{"compound": "GeS", "space_group": "R3m", "method": "r²SCAN", "remark": "doubtful: it relaxed to a cell whose proportions differ from the given one's by over 8%", "theoretical smallest direct gap [eV]": 0.683, "experimental value": "GeS (Pnma): smallest direct gap 1.59 eV (single crystal, 295 K, photoreflectance)"}
{"compound": "2H-Si", "system": "+1% (0001) biaxial strain", "method": "r²SCAN", "theoretical band gap [eV]": 0.61, "experimental value": "unstrained Si (4-layer polytype, P63/mmc): band gap 1.2 eV (optical transmission)"}
{"compound": "GaAl3N4", "space_group": "R-3m", "method": "GGA-PBEsol", "remark": "without LO-TO splitting", "top optical phonon [cm⁻¹]": 807}
{"compound": "Sr3PbTe4", "space_group": "Pm-3m", "method": "GGA-PBEsol", "energy of formation [eV per atom]": -1.38}
{"compound": "HfZrNb2N4", "space_group": "I-4m2", "method": "PET-MAD-S 1.6 (machine-learned potential)", "remark": "without LO-TO splitting", "top optical phonon [cm⁻¹]": 502}
{"compound": "rhombohedral Al4C3", "space_group": "R-3m", "system": "external pressure of 4 GPa", "method": "GGA-PBEsol", "change in volume [%]": -2.286}
{"compound": "IrRhPt2", "space_group": "P3m1", "method": "r²SCAN", "theoretical band gap [eV]": 0.00}
{"compound": "RbO3Cl", "space_group": "R3m", "method": "r²SCAN", "energy of formation [eV per atom]": -0.84, "experimental value": "formation enthalpy -392.4 kJ/mol (298 K)"}
{"compound": "Ti2CGe MAX phase", "space_group": "P63/mmc", "system": "at 6 GPa", "method": "GGA-PBEsol", "remark": "doubtful", "density of states within about 0.2 eV of the Fermi level [states/eV per atom]": 0.375}
{"compound": "ordered Nb0.5Ta0.5C", "space_group": "P4/nmm", "method": "GGA-PBEsol", "volume [Å³ per atom]": 11.0}
{"compound": "fluorite-type PtSn2", "space_group": "Fm-3m", "method": "GGA-PBEsol", "lattice constant a [Å]": 6.452, "density [g/cm³]": 10.70, "mean distance to the nearest neighbour [Å]": 2.794, "experimental value": "a = 6.43 Å (fluorite type (C1), 298 K)"}
{"compound": "Heusler TiCu2In", "space_group": "Fm-3m", "method": "WC", "density of states within about 0.2 eV of the Fermi level [states/eV per atom]": 0.480, "mean Fermi velocity [10⁵ m/s]": 4.458}
{"compound": "AlB2N3", "space_group": "I-4m2", "system": "-0.5% (100) biaxial strain", "method": "PBEsol+D3(BJ)", "remark": "doubtful", "hole mass (harmonic mean over directions) [m_e]": 0.812}
{"compound": "antifluorite Na2S", "space_group": "Fm-3m", "method": "PET-OMat-S (machine-learned potential)", "mean lattice thermal conductivity at 300 K [W/(m K)]": 4.544, "mean lattice thermal conductivity at 300 K with a single isotope of each element [W/(m K)]": 4.553}
{"compound": "L12 ScIn3", "method": "vdW-DF-C09", "volume [Å³ per atom]": 22.3, "experimental value": "volume 22.18 Å³/atom (diffraction)"}
{"compound": "Ni3In2S2", "space_group": "R-3m", "method": "GGA-PBEsol", "energy of formation [eV per atom]": -0.48}
{"compound": "C15 HfZn2", "space_group": "Fd-3m", "system": "+1.6% (001) biaxial strain", "method": "revPBE", "volume [Å³ per atom]": 17.2, "experimental value": "unstrained HfZn2 (Fd-3m): volume 16.34 Å³/atom (diffraction)"}
{"compound": "CsCl-type ZrOs", "method": "RPBE", "remark": "without LO-TO splitting", "top optical phonon [cm⁻¹]": 174}
{"compound": "B2 ZrRu", "system": "external pressure of 4 GPa", "method": "GGA-PBEsol", "electron-phonon coupling constant λ": 0.171, "electrons' mean free path at 300 K [nm]": 31.89}
{"compound": "cubic ZnSe", "system": "-0.75% (001) biaxial strain", "method": "GGA-PBE", "volume [Å³ per atom]": 23.3, "experimental value": "unstrained ZnSe (F-43m): volume 22.55 Å³/atom (diffraction)"}
{"compound": "sphalerite (ZnS)", "system": "+2% (001) biaxial strain", "method": "GGA-PBEsol", "lowest optical phonon at the zone centre (negative if imaginary) [cm⁻¹]": 269.1, "mean lattice thermal conductivity at 300 K [W/(m K)]": 38.13, "lattice thermal conductivity across the c axis at 300 K [W/(m K)]": 38.91, "lattice thermal conductivity along the c axis at 300 K [W/(m K)]": 36.56, "mean lattice thermal conductivity at 300 K with a single isotope of each element [W/(m K)]": 43.10, "experimental value": "ZnS (cubic, F-43m): thermal conductivity 27 W/(m K) (single crystal, undoped); unstrained ZnS (cubic, F-43m): thermal conductivity 26.6 W/(m K) (single crystal, 298 K); unstrained ZnS (sphalerite, F-43m): thermal conductivity 26.6 W/(m K)"}
{"compound": "TaNbC", "space_group": "P3m1", "system": "SL with (m, n) = (1, 1)", "method": "GGA-PBEsol", "transverse speed of sound in a polycrystal [km/s]": 3.299, "elastic Debye temperature [K]": 457.5}
{"compound": "CaAgTeF", "space_group": "P4/nmm", "method": "r²SCAN", "remark": "doubtful: it includes the strain energy of another functional's geometry", "energy of formation [eV per atom]": -2.06}
{"compound": "TiCu2Al", "space_group": "Fm-3m", "system": "at 8 GPa", "method": "GGA-PBEsol", "bulk modulus [GPa]": 182}